Computed values

Q: What does mBEEF give for C15 ZrCr$_2$ in Fd$\bar{3}$m?
A: The cell volume per atom is 15 Å^3/atom.
Experiment gives it a volume of 15.65 Å³/atom (diffraction).